Within optPBE-vdW, MnFeZn4 (Immm) (+3.38% shear deformation between [100] and [001]) is found to have an electronic DOS in a window of about ±0.2 eV centered on the Fermi energy of 0.562 states/eV per atom, a spin polarization near the Fermi level of -42.47 % and a maximum atom-resolved spin moment of 3.093 μB.
D019 Fe3Ge (uniaxial strain ∥ [0001]: +2.4%) was studied in GGA-PBEsol, where its electronic DOS in a window of about ±0.2 eV centered on the Fermi energy equals 0.701 states/eV per atom, its spin polarization near the Fermi level equals -26.19 %, its maximum atom-resolved spin moment equals 2.103 μB, its elastic strain energy equals 5.855 meV/atom and its uniaxial stress (+ tensile, − compressive) equals 6.800 GPa. Experimentally, unstrained Fe3Ge (hexagonal kagome, Mn3Sn type, P63/mmc) has an ordered moment of 2 μB (for Fe).
Within r²SCAN, Zr2CoNiSi2 (C2/m) (+1.5% uniaxial strain along [100], other dimensions held) is found to have an electronic DOS in a window of about ±0.2 eV centered on the Fermi energy of 0.546 states/eV per atom, an elastic strain energy of 3.465 meV/atom and a uniaxial stress (+ tensile, − compressive) of 4.888 GPa.
Within GGA-PBEsol, ZnPb2SnTe4 (P2/m) is found to have an electronic DOS in a window of about ±0.2 eV centered on the Fermi energy of 0.169 states/eV per atom.
Fe2CoPd3 (P2/m) was studied in DFT-LDA, where its electronic DOS in a window of about ±0.2 eV centered on the Fermi energy equals 0.886 states/eV per atom, its spin polarization near the Fermi level equals -66.33 % and its maximum atom-resolved spin moment equals 2.861 μB.
ScRh2Ga (Cmcm) was studied in r²SCAN, where its electronic DOS in a window of about ±0.2 eV centered on the Fermi energy equals 0.528 states/eV per atom.
Within r²SCAN, Pd2AuAgSn4 (P-3m1) (+1.5% axial strain along [0001] at fixed cross-section) is found to have an electronic DOS in a window of about ±0.2 eV centered on the Fermi energy of 0.349 states/eV per atom and a uniaxial stress (+ tensile, − compressive) of 1.972 GPa.
Hf3Mo2C2N3 (R3m) was studied in r2SCAN-L, where its electronic DOS in a window of about ±0.2 eV centered on the Fermi energy equals 0.358 states/eV per atom.
Within optPBE-vdW, Co3Zn (R-3m) is found to have an electronic DOS in a window of about ±0.2 eV centered on the Fermi energy of 1.074 states/eV per atom, an average electron speed at the Fermi level of 2.797 10⁵ m/s, a spin polarization near the Fermi level of -64.09 %, a maximum atom-resolved spin moment of 1.625 μB, an E_MCA (positive: easy axis, negative: easy plane) of 0.056 meV/atom and a MCA energy density (+ easy axis, − easy plane) of 0.773 MJ/m³.
Within DFT-LDA, MgLa2Zn3Al4 (P-4m2) is found to have an electronic DOS in a window of about ±0.2 eV centered on the Fermi energy of 0.299 states/eV per atom.
Rh2Pd3 (R-3m) (+1.6% axial strain along [1-100] at fixed cross-section) was studied in TPSS, where its electronic DOS in a window of about ±0.2 eV centered on the Fermi energy equals 1.763 states/eV per atom.
Within WC, NiRhTe (F-43m) is found to have an electronic DOS in a window of about ±0.2 eV centered on the Fermi energy of 1.077 states/eV per atom and an average electron speed at the Fermi level of 3.820 10⁵ m/s.